| Crystal | Symmetry | Case | Functional | Remark | Result | lab value |
|---|---|---|---|---|---|---|
| Cr₅V₃ | Im-3m | - | MN15-L | - | average DOS within approximately ±0.2 eV of the Fermi level 0.593 states/eV per atom | - |
| SnTl₂SeTe | P2₁/m | - | DFT-PBEsol | - | heat of formation -0.28 eV/atom | - |
| In₃AgSb₂Se₂ | P-4m2 | - | DFT-PBEsol | - | heat of formation -0.19 eV/atom | - |
| Sn₇Si₂C₃ | P3m1 | at 6 GPa | DFT-r2SCAN | - | average DOS within approximately ±0.4 eV of the Fermi level 0.350 states/eV per atom | - |
| Bi₂Ge₃O₉ | P6₃/m | -1.2% biaxial strain in the (11-20) plane | rev-vdW-DF2 | - | harmonic mean of the directional hole effective masses 1.424 m_e; elastic strain energy 1.912 meV per atom; mean in-plane stress σ∥ (positive = tensile) -1.428 GPa | - |
| CSe₂ | P-3m1 | - | optB88-vdW | - | average DOS within approximately ±0.2 eV of the Fermi level 0.657 states/eV per atom; Fermi velocity averaged over the Fermi surface 5.458 10⁵ m/s; ΔE relative to Pbcn 668.4 meV per atom | - |
| TiZr₃O₈ | P-43m | -2.4% biaxial strain in the (001) plane | DFT-r2SCAN | doubtful: two programs disagree under PBEsol | harmonic mean of the directional hole effective masses 2.705 m_e | - |
| Nb2Mo5 | C2/m | - | DFT-r2SCAN | - | compression modulus 244 GPa | - |
| AlCr₂TiC₂ | P6₃/mmc | - | DFT-HSE06 | doubtful | heat of formation -0.33 eV/atom | - |
| NiCo₂Fe₅ | I4/mmm | -2% biaxial strain in the (001) plane | EAM (force field) | - | average volume per atom 11.4 A^3/atom | - |
| Sr4Pd3Sn | Pmm2 | - | DFT-PBEsol | - | density ρ 5.729 g/cc; ⟨dNN⟩ 2.928 Å; a 4.341 Å; cell parameter along the b axis 4.658 Å; lattice constant c 11.30 Å; average distance from the Pd site to its 2 nearest neighbors 2.738 Å | - |
| Ti | Cccm | - | PET-MAD-S 1.6 (machine-learned potential) | - | average volume per atom 17.3 A^3/atom | Ti (P63/mmc): volume 17.66 Å³/atom (diffraction) |
| Pb₃GeO₅ | P-43m | - | AK13 | - | CBM effective mass 0.29 m_e | - |
| TaNb3As4 | Cm | - | revTPSS | doubtful: it includes the strain energy of another functional's geometry | heat of formation -0.73 eV/atom | - |
| Ge5C7 | Cm | - | rSCAN | doubtful: it includes the strain energy of another functional's geometry | heat of formation 1.03 eV/atom | - |
| GeSb₂Se₄ | - | 2D sheet | HSE12s | - | calculated bandgap 0.39 eV | - |
| Cs2NpBr6 | Fm-3m | - | DFT-PBEsol | - | maximum site-projected spin moment 3.016 μB | - |
| C6H6N2O2S | P-1 | - | HSE06+D3(BJ) | - | CBM effective mass 2.40 m_e | - |
| MnO | Cm | - | DFT-r2SCAN | - | a 5.611 Å; cell parameter along the b axis 3.387 Å; lattice constant c 8.385 Å; density ρ 4.575 g/cc; ⟨dNN⟩ 2.029 Å; β (conventional cell) 104.2 degrees | MnO (manganosite, Fm-3m): density 5.365 g/cm³ (from cell volume) |
| Cd₇Pd₃ | Im-3m | - | DFT-PBEsol | - | average volume per atom 20.1 A^3/atom | - |
| TiW2Al6 | C222 | at 6 GPa | DFT-r2SCAN | - | a 4.817 Å; cell parameter along the b axis 8.318 Å; lattice constant c 6.737 Å; density ρ 7.104 g/cc; ⟨dNN⟩ 2.599 Å | - |
| InAu₄Pt | P-6m2 | - | MACE-MPA-0 (machine-learned potential) | - | min. optical phonon freq. at Γ (imag. as negative) -38.65 1/cm | - |
| W3CrO12 | Cm | at 10 GPa | DFT-PBEsol | - | average volume per atom 12.9 A^3/atom | - |
| SnNiLa₂O₆ | P4/mmm | at 1.5 GPa | DFT-r2SCAN | - | average volume per atom 12.7 A^3/atom | - |
| ReTa₃S₆Se₂ | Imm2 | -1.5% biaxial strain in the (010) plane | mTASK | - | average DOS within approximately ±0.4 eV of the Fermi level 0.298 states/eV per atom | - |
| LiSc₂Mg₂ | I4/mmm | +3% biaxial strain in the (100) plane, other dimensions held | SevenNet-0 (machine-learned potential) | - | elastic strain energy 12.22 meV per atom; mean in-plane stress σ∥ (positive = tensile) 2.769 GPa | - |
| MgCdCu3Sn | P63mc | - | HSE12 | - | average DOS within approximately ±0.4 eV of the Fermi level 0.175 states/eV per atom | - |
| KVSe2 | P63/mmc | - | DFT-r2SCAN | - | elastic tensor component C13 25.60 GPa; elastic tensor component C33 140.2 GPa; elastic tensor component C44 38.77 GPa; Poisson's ratio (Voigt–Reuss–Hill average) 0.226; longitudinal wave speed cL in a polycrystal 4.867 km/s; polycrystalline transverse sound velocity 2.897 km/s | - |
| CrMn2I6 | C2/m | +1% biaxial strain in the (001) plane, other dimensions held | DFT-HSE06 | - | net magnetic moment μ 1.56 Bohr magnetons per atom | - |
| Pt4Ni3Ga | I4/mmm | - | MACE-MPA-0 (machine-learned potential) | - | elastic tensor component C44 95.75 GPa; Poisson's ratio (Voigt–Reuss–Hill average) 0.338; longitudinal wave speed cL in a polycrystal 4.433 km/s; polycrystalline transverse sound velocity 2.191 km/s; Debye temperature from elastic constants 306.1 K | - |
| InBiO₃ | Pna2₁ | +2.25% biaxial strain in the (100) plane, other dimensions held | DFT-PBEsol | - | absorption edge at α = 10 μm⁻¹ 3.013 eV; R at 589 nm 21.83 %; n at 589 nm 2.754; Im(ñ) at 589 nm 0.000; n at 193 nm 1.925; Im(ñ) at 193 nm 1.581 | - |
| AlMn₅ | Cmmm | - | PBEsol+DMFT | - | largest long-lived d-shell local moment in the paramagnetic state 2.642 μB; largest unscreened (instantaneous) d-shell local moment 3.037 μB | - |